fcc Pd; revTPSS; Drude plasma energy (mean over directions) 7.048 eV; resistivity times mean free path, ρλ (mean over directions) 4.415 10⁻¹⁶ Ω m² [experiment: plasma energy 5.46 eV (Drude fit by eye to infrared optical constants)]
fcc Pt; PBEsol; Drude plasma energy (mean over directions) 8.893 eV; resistivity times mean free path, ρλ (mean over directions) 3.451 10⁻¹⁶ Ω m² [experiment: plasma energy 5.15 eV (Drude fit by eye to infrared optical constants)]